Calculated properties

| crystal | space group | case | theory | result | measured |
|---|---|---|---|---|---|
| monoclinic V4FeGe3 | C2/c | Co-for-Fe substitution, 1-in-4 replacement | DFT-r2SCAN | lattice constant a 10.62 Å; lattice constant b 9.489 Å; lattice constant c 4.772 Å | - |
| cubic TiCr2 | Fd-3m | Mo-for-Ti substitution, 1-in-8 replacement | DFT-r2SCAN | lattice constant a 6.814 Å; mean distance from the doped site to its 16 nearest neighbours 2.856 Å; change in volume per atom -0.391 % | - |
| o-MAX TiMo2AlC2 | - | - | DFT-r2SCAN | lattice constant a 2.987 Å; lattice constant c 18.75 Å | a = 2.997, c = 18.661 Å (powder XRD) |
| GdTi15C16 | Im-3m | - | DFT-PBEsol | lattice constant a 8.683 Å | - |
| orthorhombic CaIr2Sn2 | Cmme | Sr-for-Ca substitution, 1-in-6 replacement | DFT-r2SCAN | lattice constant a 6.249 Å; lattice constant b 6.260 Å; lattice constant c 11.02 Å; mean distance from the doped site to its 16 nearest neighbours 3.473 Å; change in volume per atom 0.640 % | - |
| monoclinic La2WO6 | P2_1/c | N-for-O substitution (site 2 of 3), 1-in-24 replacement | DFT-HSE06 | lattice constant a 5.633 Å; lattice constant b 6.172 Å; lattice constant c 9.375 Å; mean distance from the doped site to its nearest neighbour 1.997 Å; change in volume per atom -0.268 % | - |
| PdCu5Zn6 | Cmmm | - | DFT-r2SCAN | lattice constant a 3.838 Å; lattice constant b 11.55 Å; lattice constant c 6.899 Å | - |
| A15 niobium-germanium | - | Li-for-Ge substitution, Li doping level: 12.5% | DFT-r2SCAN | lattice constant a 5.150 Å; mean distance from the doped site to its 12 nearest neighbours 2.920 Å; change in volume per atom 0.141 % | - |
| orthorhombic Ti2Cr2GaS8 | Imm2 | Se-for-S substitution (next to 2 Cr, 1 Ga and 1 Ti), 1-in-16 replacement | DFT-r2SCAN | lattice constant a 7.056 Å; lattice constant b 7.113 Å; lattice constant c 9.911 Å; mean distance from the doped site to its 4 nearest neighbours 2.545 Å; change in volume per atom 1.360 % | - |
| tetragonal ordered Cd0.5Zn0.5S | I-4m2 | Al-for-Zn substitution, 1-in-8 replacement | DFT-r2SCAN | lattice constant a 8.009 Å; lattice constant c 11.31 Å; mean distance from the doped site to its 4 nearest neighbours 2.320 Å; change in volume per atom 1.269 % | - |
| Sr4Ti3O10 | I4/mmm | Zr substituting for Sr (9-fold site), 25% Zr | DFT-r2SCAN | lattice constant a 3.908 Å; lattice constant c 27.61 Å; mean distance from the doped site to its 9 nearest neighbours 2.478 Å; change in volume per atom -1.766 % | - |
| tetragonal HfAu2 | I4/mmm | - | DFT-r2SCAN | lattice constant a 3.550 Å; lattice constant c 8.697 Å | a = 3.527, c = 8.663 Å (MoSi2 type) |
| Co3AuN | Pm-3m | Ga substituting for Au, 1 in 8 | DFT-PBEsol | lattice constant a 3.766 Å; mean distance from the doped site to its 12 nearest neighbours 2.590 Å; change in volume per atom -0.872 % | - |
| hexagonal tungsten(VI) oxide | P6/mmm | Cu-for-W substitution, Cu doping level: 11.1% | DFT-r2SCAN | lattice constant a 7.372 Å; lattice constant c 3.815 Å; mean distance from the doped site to its 6 nearest neighbours 1.908 Å; change in volume per atom 0.177 % | - |
| wurtzite-stannite Cu2ZnGeS4 | Pmn21 | V substituting for Cu, 1 in 8 | DFT-r2SCAN | lattice constant a 7.435 Å; lattice constant b 6.527 Å; lattice constant c 6.220 Å; mean distance from the doped site to its 4 nearest neighbours 2.376 Å; change in volume per atom 1.798 % | - |
| monoclinic K2YSbSe4 | P2/m | I-for-Se substitution (next to 1 Sb and 2 Y), 1-in-16 replacement | DFT-r2SCAN | lattice constant a 7.364 Å; lattice constant b 4.325 Å; lattice constant c 7.966 Å; mean distance from the doped site to its 3 nearest neighbours 3.258 Å; change in volume per atom 3.101 % | - |
| HgS | Cmc21 | - | DFT-PBEsol | lattice constant a 4.160 Å; lattice constant b 7.198 Å; lattice constant c 6.778 Å; density 7.614 g/cm³; mean distance to the nearest neighbour 2.541 Å; mean distance from S to its 4 nearest neighbours 2.545 Å | HgS (trigonal, red, P3121): density = 8.1 g/cm³ (293 K) |
| tetragonal HfMoO4 | I4_1/amd | Bi-for-Mo substitution, 1-in-4 replacement | DFT-r2SCAN | lattice constant a 5.055 Å; lattice constant c 10.13 Å; mean distance from the doped site to its 8 nearest neighbours 2.335 Å; change in volume per atom 3.864 % | - |
| tetragonal germanium disulfide (GeS2) | P4_2/nmc | - | r²SCAN+D3(BJ) | lattice constant a 3.472 Å; lattice constant c 10.99 Å; density 3.427 g/cm³; mean distance to the nearest neighbour 2.233 Å; mean distance from Ge to its 4 nearest neighbours 2.233 Å | a = 3.469, c = 10.975 Å (powder, Rietveld refinement); GeS2 (orthorhombic, Fdd2): density = 3.01 g/cm³ |
| orthorhombic Pb3TeO4I2 | Amm2 | - | DFT-HSE06 | lattice constant a 5.712 Å; lattice constant b 5.732 Å; lattice constant c 13.91 Å; density 7.779 g/cm³; mean distance to the nearest neighbour 2.449 Å; shortest distance between two atoms 1.999 Å | Pb3TeO4I2 (tetragonal): density = 7.73 g/cm³ (powder, X-ray density) |
| trigonal InSb5Te9 | P3m1 | Si-for-Sb substitution (site 4 of 5), Si doping level: 6.67% | r²SCAN+rVV10 | lattice constant a 4.258 Å; lattice constant c 30.76 Å; mean distance from the doped site to its 6 nearest neighbours 2.901 Å; change in volume per atom -1.016 % | - |
| tetragonal Co2WSi2 | I4/mmm | - | DFT-r2SCAN | lattice constant a 3.513 Å; lattice constant c 9.820 Å | - |
| trigonal In5GaSe3S3 | P3m1 | Si-for-Ga substitution, 1-in-4 replacement | r²SCAN+D3(BJ) | lattice constant a 3.911 Å; lattice constant c 24.59 Å; mean distance from the doped site to its 4 nearest neighbours 2.442 Å; change in volume per atom 0.180 % | - |
| tetragonal Ga6Sn | P4/nbm | - | DFT-PBEsol | lattice constant a 5.766 Å; lattice constant c 8.150 Å; density 6.584 g/cm³; mean distance to the nearest neighbour 2.701 Å; shortest distance between two atoms 2.546 Å | - |
| orthorhombic Ni2VS4 | Imma | Pt-for-Ni substitution (4-fold site), 1-in-8 replacement | DFT-PBEsol | lattice constant a 6.463 Å; lattice constant b 6.915 Å; lattice constant c 9.510 Å; mean distance from the doped site to its 4 nearest neighbours 2.278 Å; change in volume per atom 1.516 % | - |
| monoclinic Zr2TaNb3N6 | Pm | C-for-N substitution (next to 3 Nb and 3 Zr), 1-in-12 replacement | DFT-r2SCAN | lattice constant a 3.038 Å; lattice constant b 5.553 Å; lattice constant c 8.057 Å; mean distance from the doped site to its 6 nearest neighbours 2.242 Å; change in volume per atom 0.493 % | - |
| TiNiCu4Al2 | Pmmm | Ge substituting for Al (next to 2 Al, 8 Cu and 2 Ti), under +1% of biaxial strain in the (010) plane ({100} on the underlying tetragonal axes), 12.5% Ge | DFT-PBEsol | lattice constant a 3.491 Å; lattice constant b 5.277 Å; lattice constant c 5.533 Å; mean distance from the doped site to its 12 nearest neighbours 2.656 Å; change in volume per atom 0.316 % | - |
| trigonal Hg2ZnTe3 | P3m1 | Sb-for-Hg substitution (site 1 of 2), 1-in-8 replacement | DFT-r2SCAN | lattice constant a 4.526 Å; lattice constant c 11.48 Å; mean distance from the doped site to its 4 nearest neighbours 3.019 Å; change in volume per atom 2.521 % | - |
| monoclinic Hf2Sn2S7Se | Pm | - | r²SCAN+D3(BJ) | lattice constant a 6.417 Å; lattice constant b 3.655 Å; lattice constant c 12.00 Å | - |
| orthorhombic Ba5Pd2Sn | Fmmm | K-for-Ba substitution (site 3 of 3), 1-in-20 replacement | DFT-PBEsol | lattice constant a 12.08 Å; lattice constant b 12.04 Å; lattice constant c 15.72 Å; mean distance from the doped site to its 3 nearest neighbours 3.508 Å; change in volume per atom -0.298 % | - |
| rhombohedral Sr2PtNiO6 | R-3 | - | DFT-r2SCAN | lattice constant a 5.579 Å; lattice constant c 13.10 Å | - |
| InGa2N3 | Pmn21 | - | DFT-HSE06 | lattice constant a 3.284 Å; lattice constant b 9.976 Å; lattice constant c 4.629 Å; density 6.488 g/cm³; mean distance to the nearest neighbour 1.974 Å; mean distance from Ga to its 4 nearest neighbours 1.968 Å | - |